Simulation summary

Ga4AlPAs4 (I-4m2)
functional: GGA-PBEsol
V/N: 22.2 Å³/atom

AlGa3N4 (P3m1)
functional: GFN1-xTB (tight binding)
lowest zone-center optical phonon frequency (negative if imaginary): 72.41 cm⁻¹

Pt2Pd2GeSi3 (Pm)
functional: WC
average DOS within approximately ±0.2 eV of the Fermi level: 0.278 states/eV per atom

B3P2As (I-4m2), uniaxial strain ε = -0.5% along [100]
functional: MACE-MPA-0+D3(BJ) (machine-learned potential)
lowest zone-center optical phonon frequency (negative if imaginary): 192.2 cm⁻¹

InGa3Se2S2 (P3m1), -2.25% (0001) biaxial strain, out-of-plane dimension fixed
functional: optB88-vdW
strain energy Es: 9.117 meV per atom
mean in-plane normal stress in the tension-positive convention: -2.680 GPa

SnO2 (P42/nmc)
functional: GW (G₀W₀@PBE)
calculated band gap: 2.00 eV
measured: SnO2 (phase not stated): band gap = 3.6 eV (macroscopic bulk)

Mo2Te3S, isolated sheet, ε_biax = +4.8% in plane
functional: HSE06@PBE
remark: doubtful
E_vac − E_VBM: 4.79 eV

scandium orthoaluminate (R32), uniaxial strain ε = +1.2% along [0001]
functional: GGA-PBE
electron effective mass: 1.81 m0

ZrNb3Mo2N6 (P3m1), under biaxial strain of +2.4% in the (0001) plane
functional: GGA-PBE
V/N: 11.3 Å³/atom

zirconium(IV) chloride (P2/c), at 3 gigapascals
functional: GW (G₀W₀@PBE)
calculated direct band gap: 5.373 eV

SbAlSe2Te, isolated sheet, in the SbScSe2Te lattice
functional: r²SCAN
remark: doubtful
electron affinity: 4.41 eV

Sr2ZrPbO6 (P4/mmm)
functional: rSCAN
remark: doubtful: it includes the strain energy of another functional's geometry
formation energy from the elements: -2.73 eV per atom

Ca3GeSe4 (Pmmm)
functional: r²SCAN
V/N: 25.4 Å³/atom

vanadyl molybdate (I4mm)
functional: GGA-PBEsol
V/N: 16.3 Å³/atom
measured: VMoO5 (P4/n): volume = 13.30 Å³/atom (diffraction)

GeScSbTe4, isolated sheet
functional: GGA-PBEsol
formation energy from the elements: -0.45 eV per atom

Ge2SbGaTe5 (P3m1), -1.2% biaxial strain in the (0001) plane
functional: rev-vdW-DF2
remark: doubtful: the k-mesh, or the interpolation on it, may be too coarse
average DOS within approximately ±0.2 eV of the Fermi level: 0.327 states/eV per atom

B3 titanium monocarbide
functional: DFT-LDA
E − E_rocksalt: 802.5 meV per atom

Hf3ZrN4 (Cmmm)
functional: PET-MAD-S 1.6 (machine-learned potential)
bulk modulus: 223 GPa

hcp gold (P6_3/mmc)
functional: SCAN
V/N: 17.1 Å³/atom
measured: volume = 17.77 Å³/atom (diffraction)

SrAl2SnO6 (R32)
functional: GGA-PBE
lowest zone-center optical phonon frequency (negative if imaginary): -213.8 cm⁻¹

Ga5AsSb4 (P4/mmm)
functional: PET-OMAD-S (machine-learned potential)
V/N: 21.8 Å³/atom

gallium monosulfide, isolated sheet, +0.8% uniaxial strain along the shortest lattice vector
functional: PW91
electron affinity: 4.16 eV

HgB2TiO6 (R-3)
functional: GGA-PBEsol
calculated direct band gap: 2.453 eV

Zn2SSe (P3m1)
functional: DFT-LDA
V/N: 20.2 Å³/atom